DFT results

MgGa<sub>2</sub>Te<sub>4</sub> (I-4, #82) by DFT (PBEsol) -> bulk modulus 29 GPa
InGaAlAs3 (Imm2), on the lattice of InGaAlP3 by DD-r2SCANH -> computed band gap 2.0 eV
Hf<sub>2</sub>In<sub>2</sub>N (R-3m, #166), at p = 4 GPa by HSE06 hybrid DFT -> density of states within about 0.2 eV of the Fermi level 0.294 states/eV per atom
AgCuGa<sub>2</sub>Se<sub>4</sub> (I-42m, #121) by HSE06 hybrid DFT -> formation energy -0.6 eV/atom
Ba<sub>2</sub>AgAuAs<sub>2</sub> (P-6m2, #187) by OFR2 -> formation energy -1.0 eV/atom
WPt<sub>2</sub> (I4/mmm, #139) by optB86b-vdW -> volume 16 Å³/atom
cinnabar mercuric telluride, shear strain of +1.2% between the [11-20] and [0001] directions by r2SCAN0 -> computed band gap 2.1 eV [measured: unstrained HgTe (phase not stated): band gap = 0.0 eV (zero-gap material)]
SiGe<sub>4</sub>C (P3m1, #156), uniaxial strain ε = +0.75% along [1-100] by HSE06 hybrid DFT (remark: without LO-TO splitting) -> highest zone-center phonon 660 cm-1
ordered Sr<sub>0.5</sub>Ca<sub>0.5</sub>NiC (Fmmm, #69) by HSE06 hybrid DFT -> density of states within about 0.4 eV of the Fermi level 0.309 states/eV per atom, highest zone-centre vibration of the computed cell 786.6 cm⁻¹, energy of mixing from CaNiC and SrNiC in the P42/mmc structure 9.497 meV/atom
HfMo2C3 (P-3m1) by HSE06 hybrid DFT -> computed band gap 0.0 eV
ScNb<sub>2</sub>Si (P4/mmm, #123), keeping the ScNb<sub>2</sub>Al lattice by BEEF-vdW (remark: without LO-TO splitting) -> highest zone-center phonon 305 cm-1
Ni<sub>5</sub>Ge (C2/m, #12) by BEEF-vdW -> density of states within about 0.2 eV of the Fermi level 1.290 states/eV per atom, spin polarisation near the Fermi level -38.13 %, largest spin moment on one atom 0.258 μB
rutile stannic oxide, uniaxial strain ε = +2.4% along [100] by rigid-ion Morse (force field) -> volume 12 Å³/atom [measured: unstrained SnO2 (P42/mnm): volume = 11.91 Å³/atom (diffraction)]
zirconium monogermanide (Cmcm, #63) by DFT (PBEsol) -> lowest optical phonon at the zone centre (negative if imaginary) 102.4 cm⁻¹
Hf2CuH2 (I4/mmm), on the lattice of Hf2PdH2 by r2SCAN meta-GGA -> resistivity times mean free path, ρλ (along c) 12.30 10⁻¹⁶ Ω m²
Ag<sub>2</sub>B (Immm, #71) by DFT (PBEsol) -> density of states within about 0.4 eV of the Fermi level 0.417 states/eV per atom, highest zone-centre vibration of the computed cell 327.4 cm⁻¹
KBeAs (P-6m2, #187) by vdW-DF2 (remark: without LO-TO splitting) -> highest zone-center phonon 496 cm-1
lutetium(III) selenide (P2<sub>1</sub>/m, #11) by SevenNet-l3i5+D3(BJ) (machine-learned potential) -> energy relative to the R-3c structure 37.38 meV/atom
GaAl2N3 (I4/mmm), +1.6% biaxial strain in the (001) plane, other dimensions held by mTASK -> computed smallest direct gap 4.519 eV [measured: GaAl2N3 (alloy, P63mc): band gap = 4.87 eV (film, optical transmittance and reflectance)]
ordered AuSn<sub>0.5</sub>Ge<sub>0.5</sub>Br<sub>3</sub> (R-3, #148) by Hartree-Fock -> computed smallest direct gap 7.141 eV
BaMgBiF (P4/nmm), -2% biaxial strain in the (001) plane by DFT (PBEsol) -> energy relative to the unstrained cell 4.507 meV/atom, mean in-plane stress, positive in tension -1.419 GPa
ordered AlP<sub>0.5</sub>Sb<sub>0.5</sub> (P-4m2, #115), -1% (110) biaxial strain by r2SCAN meta-GGA -> energy relative to the unstrained cell 1.733 meV/atom, mean in-plane stress, positive in tension -1.138 GPa
Sc4Te7Se (Cm) by DFT (PBEsol) -> volume 25 Å³/atom
HfZrMoN<sub>2</sub> (R3m, #160) by PET-OMAD-S (machine-learned potential) -> elastic constant C44 53.60 GPa, Poisson's ratio (Hill average) 0.346, longitudinal speed of sound in a polycrystal 5.746 km/s, transverse speed of sound in a polycrystal 2.789 km/s, elastic Debye temperature 399.1 K